Task: estimate the PET-OMat-S (machine-learned potential) result for MnFe₃Al₂ in No. 65 (at 6 GPa).
Answer: volume per atom 11 Å^3/atom

Q: What does DFT (PBEsol) give for MgLa2Cu3Al4 in P-4m2 (-1.2% biaxial strain in the (100) plane)?
A: The volume per atom is 19 Å^3/atom.

Q: What does DFT (r2SCAN) give for KRb₅Ag₂Br₄ in No. 12?
A: The volume per atom is 42 Å^3/atom.

Q: What does DFT (PBEsol) give for MnFePtNi in Pmmm?
A: The volume per atom is 12 Å^3/atom.

Q: What does DFT (PBEsol) give for RbMgAs in P4/nmm?
A: The volume per atom is 28 Å^3/atom.

Q: What does HSE03+SOC give for Au2AgSn4 in R-3m?
A: The volume per atom is 24 Å^3/atom.

Task: estimate the MACE-MPA-0+D3(BJ) (machine-learned potential) result for CsKInBi in No. 160 (at 1 GPa).
Answer: volume per atom 41 Å^3/atom

Task: estimate the optB86b-vdW result for ZrOs₂Sn in No. 225.
Answer: volume per atom 17 Å^3/atom

Task: estimate the DFT (LDA) result for LiAgC2N2 in R-3m.
Answer: volume per atom 13 Å^3/atom

Q: What does DFT (PBEsol) give for Zn3Se2Te in I-4m2?
A: The volume per atom is 24 Å^3/atom.

Q: What does DFT (r2SCAN) give for In4AlPSb4 in R3m?
A: The volume per atom is 32 Å^3/atom.

Q: What does DFT (PBEsol) give for HfTiIr₄Zn₂ in No. 119 (-0.8% biaxial strain in the (001) plane)?
A: The volume per atom is 15 Å^3/atom.

Task: estimate the DFT (r2SCAN) result for CsRb₂ReO₄ in No. 113.
Answer: volume per atom 22 Å^3/atom

Q: What does GFN1-xTB (tight binding) give for Sn₂GeSi in No. 160?
A: The volume per atom is 28 Å^3/atom.

Task: estimate the MACE-MPA-0+D3(BJ) (machine-learned potential) result for GaAlTe3 in Cmc21.
Answer: volume per atom 28 Å^3/atom

Task: estimate the SevenNet-l3i5 (machine-learned potential) result for ErLa2O4Cl in P4/mmm (remark: not the ground state).
Answer: volume per atom 19 Å^3/atom

Task: estimate the DFT (PBEsol) result for CdZn₃O₄ in No. 166 (-2% biaxial strain in the (0001) plane).
Answer: volume per atom 10 Å^3/atom

Q: What does PET-OMat-S (machine-learned potential) give for LaNi₇O₁₂ in No. 204?
A: The volume per atom is 10 Å^3/atom.

Q: What does mBEEF give for Ni₂CuAl₃ in No. 156?
A: The volume per atom is 13 Å^3/atom.

In experiments on HgS (P3221), the volume is 23.55 Å³/atom (diffraction).
Q: What does SevenNet-0+D3(BJ) (machine-learned potential) give for alpha-mercury sulfide?
A: The volume per atom is 24 Å^3/atom.

Experimentally, Ni2SiO4 (Fd-3m) at ambient pressure has a volume of 9.30 Å³/atom (293 K, diffraction).
Q: What does DFT (PBEsol) give for Ni2SiO4 in Fd-3m (at 5 GPa)?
A: The volume per atom is 9 Å^3/atom.

Task: estimate the r2SCAN+D3(BJ) result for TaW₂S₄Se₂ in No. 156.
Answer: volume per atom 20 Å^3/atom

When unstrained SiO2 (P3221) is measured, the volume is 12.56 Å³/atom (diffraction).
Q: What does non-SCC DFTB (tight binding) give for SiO₂ (silica) in No. 182 (-1% uniaxial strain along [1-100])?
A: The volume per atom is 15 Å^3/atom.

In the lab, C18Br2F10N2S2 (P21/c) at ambient pressure shows a volume of 14.10 Å³/atom (110 K, diffraction).
Task: estimate the rVV10 result for C₁₈Br₂F₁₀N₂S₂ in No. 14 (at 8 GPa).
Answer: volume per atom 11 Å^3/atom